Task: estimate the r²SCAN+rVV10 result for Tl₃VSe₄ [I4̄3m].
Answer: volume per atom 28.9 Å3/atom

Q: What does DFT-PBEsol give for CsKS [Pnma]?
A: The volume per atom is 33.7 Å3/atom.

Task: estimate the r²SCAN+rVV10 result for Sn3S2Cl2 [R-3m].
Answer: volume per atom 26.4 Å3/atom

Task: estimate the DFT-r2SCAN result for Pd₃Tl₂S₂ [R3̄m].
Answer: volume per atom 20.2 Å3/atom

Q: What does DFT-r2SCAN give for La5MgPdCu [Amm2]?
A: The volume per atom is 29.5 Å3/atom.

Q: What does DFT-r2SCAN give for LiPd₂Cu [P4/mmm]?
A: The volume per atom is 13.1 Å3/atom.

Q: What does DFT-r2SCAN give for AlTaO₄ [I4₁md]?
A: The volume per atom is 10.3 Å3/atom.
When AlTaO4 (C2/m) is measured, the volume is 11.73 Å³/atom (diffraction).

Task: estimate the r²SCAN+rVV10 result for TlSr₂BiS₄ [P2₁/m].
Answer: volume per atom 27.0 Å3/atom